Calculated properties

Within HSE06, Zr2NiAl8 (#123) is found to have a density of states within about 0.4 eV of the Fermi energy of 0.300 states/eV per atom.
Within PET-OMat-S (machine-learned potential), a substitutional Cd impurity at the Sn site in Zr3Nb2Sn3 (#193) (1 in 12) is found to have a ΔE_sub of 1.36 eV.
Within DD-RSH-CAM, Si substituting for Bi (site 1 of 3) in Bi3InSe6 (Cm) (1 in 9) is found to have a calculated largest spacing between adjacent energy levels near the Fermi level of 0.376 eV, a calculated E_gap (HOMO-LUMO) of 0.376 eV, a net spin magnetic moment per cell of 1 Bohr magnetons and a largest on-site spin moment of 0.241 Bohr magnetons. In experiments on Bi1.5In0.5Se3 (alloy, R-3m), the band gap is 0.6 eV (film, optical).
ScTaO4 (Pnc2) was studied in BEEF-vdW, where its optical transition energy (median) equals 7.176 eV.